Computed values

Compound & Symmetry & Case & Functional & Remark & Result & experimental value \\
\hline
WMoPtSi3 & Amm2 & - & PBEsol+SOC & - & DOS within ~0.2 eV of E$_{F}$ 0.702 states/eV per atom & - \\
Zr4InAlC2 & P-6m2 & - & DFT-PBEsol & - & DOS within ~0.2 eV of E$_{F}$ 0.316 states/eV per atom & - \\
VWS2Se2 & - & freestanding sheet & DFT-PBE & - & DOS within ~0.2 eV of E$_{F}$ 0.581 states/eV per atom & - \\
TaNb3Bi4 & Pmm2 & - & DFT-PBEsol & - & DOS within ~0.2 eV of E$_{F}$ 0.282 states/eV per atom & - \\
Mo$_{2}$Ti$_{2}$C$_{3}$ & R3m, #160 & biaxial ε$_{∥}$ = +2%, (0001) plane & DFT-PBE & - & DOS within ~0.2 eV of E$_{F}$ 0.579 states/eV per atom; elastic strain energy 14.57 meV/atom; mean in-plane stress σ$_{∥}$ (positive = tensile) 9.622 GPa & - \\
B2 AlFe & - & external pressure of 7.5 GPa & DFT (LDA) & - & DOS within ~0.2 eV of E$_{F}$ 1.020 states/eV per atom; average band velocity magnitude at E$_{F}$ 3.381 10⁵ m/s; spin polarisation in the vicinity of the Fermi level -71.75 %; maximum local spin moment 0.773 Bohr magnetons & AlFe (Pm-3m) at ambient pressure: ordered moment 0 μB (for Fe) \\
ReSnSe$_{4}$ & P3m1, #156 & external pressure of 1.5 GPa & DFT (LDA) & - & DOS within ~0.2 eV of E$_{F}$ 0.575 states/eV per atom; spin polarisation in the vicinity of the Fermi level 34.88 %; maximum local spin moment 0.647 Bohr magnetons & - \\
LaN & Fm$\bar{3}$m, #225 & at the lattice parameters of TmN & SCAN & - & DOS within ~0.2 eV of E$_{F}$ 0.330 states/eV per atom & - \\
ordered W$_{0.5}$Mo$_{0.5}$ & Ama2, #40 & biaxial ε$_{∥}$ = +1.2%, (010) plane & DFT-PBE & - & DOS within ~0.2 eV of E$_{F}$ 0.496 states/eV per atom; elastic strain energy 6.199 meV/atom; mean in-plane stress σ$_{∥}$ (positive = tensile) 5.112 GPa & - \\
CuMgCaS$_{3}$ & P$\bar{6}$, #174 & +3% strain along [0001], no Poisson relaxation & DFT-PBE & - & DOS within ~0.2 eV of E$_{F}$ 0.485 states/eV per atom; elastic strain energy 6.984 meV/atom; σ (uniaxial, tension positive) 3.649 GPa & - \\
Ti2Te3S & - & sheet, +1.5% biaxial strain in its plane & DFT-PBEsol & - & DOS within ~0.2 eV of E$_{F}$ 0.589 states/eV per atom; elastic strain energy 3.101 meV/atom; mean in-plane 2D stress (positive = tensile) 0.933 N/m & - \\
Mo$_{2}$VZrSi$_{4}$ & Pmm2, #25 & at the lattice parameters of ZrTiMo$_{2}$Si$_{4}$ & DFT-PBE & - & DOS within ~0.2 eV of E$_{F}$ 0.603 states/eV per atom & - \\
In2AsSb & C222 & - & LDA+SOC & - & DOS within ~0.2 eV of E$_{F}$ 0.414 states/eV per atom; average band velocity magnitude at E$_{F}$ 9.490 10⁵ m/s & - \\
NiPt$_{2}$CoSi$_{2}$ & R3m, #160 & - & WC & - & DOS within ~0.2 eV of E$_{F}$ 0.328 states/eV per atom & - \\
Bi$_{2}$Na$_{3}$ & C2/c, #15 & uniaxial strain ε = +1.2% along [100] & DFT-PBE & doubtful & DOS within ~0.2 eV of E$_{F}$ 0.296 states/eV per atom & - \\
La2CoHfO6 & P4/mmm & - & SCAN & - & DOS within ~0.2 eV of E$_{F}$ 0.097 states/eV per atom; spin polarisation in the vicinity of the Fermi level 59.12 % & - \\
MoNiCu & P3m1 & on the lattice of CoNiCu & DFT (r2SCAN) & - & DOS within ~0.2 eV of E$_{F}$ 0.897 states/eV per atom; average band velocity magnitude at E$_{F}$ 4.667 10⁵ m/s & - \\
TaVN2 & Pmm2 & - & DFT-PBEsol & doubtful & DOS within ~0.2 eV of E$_{F}$ 0.096 states/eV per atom & - \\
Ni$_{4}$CoMn$_{3}$ & Cmmm, #65 & biaxial ε$_{∥}$ = +1.6%, (001) plane & DFT-PBE & doubtful & DOS within ~0.2 eV of E$_{F}$ 0.859 states/eV per atom; spin polarisation in the vicinity of the Fermi level -38.22 %; elastic strain energy 5.428 meV/atom & - \\
Ti2TaNbW4 & P2/m & - & rev-vdW-DF2 & - & DOS within ~0.2 eV of E$_{F}$ 1.162 states/eV per atom & - \\
CoTi & P$\bar{6}$m2, #187 & - & optB88-vdW & - & DOS within ~0.2 eV of E$_{F}$ 1.333 states/eV per atom; average band velocity magnitude at E$_{F}$ 2.241 10⁵ m/s & - \\
Co2CuAl3 & C2/m & -3.6% biaxial strain in the (001) plane, other dimensions held & DFT-PBE & - & DOS within ~0.2 eV of E$_{F}$ 0.593 states/eV per atom; spin polarisation in the vicinity of the Fermi level -22.12 %; maximum local spin moment 0.477 Bohr magnetons; elastic strain energy 37.29 meV/atom; mean in-plane stress σ$_{∥}$ (positive = tensile) -14.15 GPa & - \\
ordered In$_{1.5}$Al$_{0.5}$NSb & Pmm2, #25 & - & DFT-PBEsol & - & DOS within ~0.2 eV of E$_{F}$ 0.353 states/eV per atom & - \\
TiPtSe4 & P2/m & at 8 GPa & r2SCAN+D3(BJ) & doubtful & DOS within ~0.2 eV of E$_{F}$ 0.171 states/eV per atom & - \\
ordered W$_{0.5}$Mo$_{0.5}$O$_{3}$ & P4/mmm, #123 & external pressure of 5 GPa & vdW-DF2 & - & DOS within ~0.2 eV of E$_{F}$ 0.116 states/eV per atom & - \\
PbHgS2 & R-3m & on the lattice of CdHgS2 & r2SCAN+rVV10+SOC & - & DOS within ~0.2 eV of E$_{F}$ 0.153 states/eV per atom; average band velocity magnitude at E$_{F}$ 5.211 10⁵ m/s & - \\
SnSi7 & R3 & on the lattice of GeSi7 & DFT (r2SCAN) & - & DOS within ~0.2 eV of E$_{F}$ 0.066 states/eV per atom & - \\
GaSb & P6$_{3}$/mmc, #194 & - & PW91 & - & DOS within ~0.2 eV of E$_{F}$ 0.571 states/eV per atom; average band velocity magnitude at E$_{F}$ 9.532 10⁵ m/s & - \\
Rh$_{2}$Nb & P6$_{4}$22, #181 & external pressure of 4.5 GPa & revTPSS & - & DOS within ~0.2 eV of E$_{F}$ 0.905 states/eV per atom & - \\
CdGe$_{2}$SnTe$_{5}$ & P3m1, #156 & - & rev-vdW-DF2 & - & DOS within ~0.2 eV of E$_{F}$ 0.600 states/eV per atom & - \\
hcp Co & - & - & DFT-PBE & - & DOS within ~0.2 eV of E$_{F}$ 0.898 states/eV per atom; average band velocity magnitude at E$_{F}$ 3.565 10⁵ m/s; spin polarisation in the vicinity of the Fermi level -65.92 %; maximum local spin moment 1.642 Bohr magnetons & ordered moment 1.71 μB (powder, for Co) \\
MoRu & P4/mmm & on the lattice of NbRu & DFT-PBEsol & - & DOS within ~0.2 eV of E$_{F}$ 1.628 states/eV per atom; average band velocity magnitude at E$_{F}$ 3.914 10⁵ m/s & - \\